AuTe2I (Pmma, no. 51), -1% (001) biaxial strain by PBEsol => volume 29.6 Å³/atom; vs expt.: unstrained AuTe2I (Pmma): volume = 30.24 Å³/atom (diffraction)
Mn3ZnN (Pm-3m) by PBE => net magnetic moment 0.76 μB/atom